Computed values

Li4Zn3CdAs4 [P-43m, #215] | PBE | polycrystalline P-wave velocity 4.639 km/s | v_t (polycrystal) 2.789 km/s | Debye temperature from elastic wave velocities 346.8 K
Mg2Si2As3P [C2] | PBEsol | polycrystalline P-wave velocity 5.573 km/s | v_t (polycrystal) 2.915 km/s | Debye temperature from elastic wave velocities 343.3 K
B1 GaAs | PET-OMat-S (machine-learned potential) | polycrystalline P-wave velocity 3.733 km/s | v_t (polycrystal) 1.783 km/s | Debye temperature from elastic wave velocities 221.7 K [lab value: GaAs (F-43m): longitudinal speed of sound 5.15 km/s (acoustic velocity for backward Brillouin scattering), transverse speed of sound 3.35 km/s (single crystal, 300 K, piezoelectrically active shear mode), Debye temperature 344 K (0 K)]
Cd2HfZrO6 [R3, #146] | PBE | polycrystalline P-wave velocity 5.118 km/s | v_t (polycrystal) 2.344 km/s | Debye temperature from elastic wave velocities 329.3 K
Al2Ga4P3As3 [P1] | PBEsol | polycrystalline P-wave velocity 5.749 km/s | v_t (polycrystal) 3.305 km/s | Debye temperature from elastic wave velocities 393.4 K
hawleyite (CdS) | MACE-MPA-0 (machine-learned potential) | polycrystalline P-wave velocity 3.926 km/s | v_t (polycrystal) 1.764 km/s | Debye temperature from elastic wave velocities 199.1 K [lab value: CdS (hexagonal, P63mc): Debye temperature 215 K; CdS (hexagonal, class 6mm, P63mc): transverse speed of sound 1800 m/s (piezoelectrically stiffened shear mode v4D); CdS (hexagonal, point group 6mm, P63mc): longitudinal speed of sound 4500 m/s (single crystal, extensional mode)]
InAlSbAs [P3m1, #156] | PBE (remark: doubtful: the k-mesh, or the interpolation on it, may be too coarse) | polycrystalline P-wave velocity 4.103 km/s | v_t (polycrystal) 2.218 km/s | Debye temperature from elastic wave velocities 237.7 K
MgCd2ZnS3O [Pm, #6] | PBE | polycrystalline P-wave velocity 4.052 km/s | v_t (polycrystal) 1.990 km/s | Debye temperature from elastic wave velocities 237.8 K
CoCu [P4/mmm, #123] | PBE | polycrystalline P-wave velocity 5.158 km/s | v_t (polycrystal) 2.434 km/s | Debye temperature from elastic wave velocities 361.5 K
Ga2AlAs2Sb [Pmn2_1, #31] | PBEsol | polycrystalline P-wave velocity 4.782 km/s | v_t (polycrystal) 2.761 km/s | Debye temperature from elastic wave velocities 313.0 K
Si6SnC5 [P31m, #157] | PBEsol | polycrystalline P-wave velocity 8.944 km/s | v_t (polycrystal) 5.409 km/s | Debye temperature from elastic wave velocities 766.0 K
In6P4SbAs [C222] | PET-OMAD-S (machine-learned potential) | polycrystalline P-wave velocity 4.244 km/s | v_t (polycrystal) 2.259 km/s | Debye temperature from elastic wave velocities 249.7 K
Al5PAs4 [Imm2, #44] | PBEsol | polycrystalline P-wave velocity 6.121 km/s | v_t (polycrystal) 3.429 km/s | Debye temperature from elastic wave velocities 402.8 K
rock-salt CsI | PBEsol | polycrystalline P-wave velocity 2.037 km/s | v_t (polycrystal) 1.077 km/s | Debye temperature from elastic wave velocities 93.74 K [lab value: CsI (CsCl type, Pm-3m): longitudinal speed of sound 2.225 km/s (286 K, Hill average of single-crystal elastic constants, ultrasonic pulse), transverse speed of sound 1.276 km/s (286 K, Hill average from single-crystal constants, ultrasonic pulse); CsI (Pm-3m): Debye temperature 124 K (single crystal, calorimetric, specific heat at 1.7-20 K)]
Li2Sr6SbAsO12 [R-3, #148] | PBEsol | polycrystalline P-wave velocity 5.783 km/s | v_t (polycrystal) 3.224 km/s | Debye temperature from elastic wave velocities 449.3 K
Co [Fm-3m, #225] | EAM (force field) | polycrystalline P-wave velocity 5.406 km/s | v_t (polycrystal) 2.615 km/s | Debye temperature from elastic wave velocities 391.5 K [lab value: Debye temperature 410 K (cubic); Co (P63/mmc): longitudinal speed of sound 5.73 km/s (polycrystal); Co (hcp, P63/mmc): transverse speed of sound 3037 m/s (polycrystal)]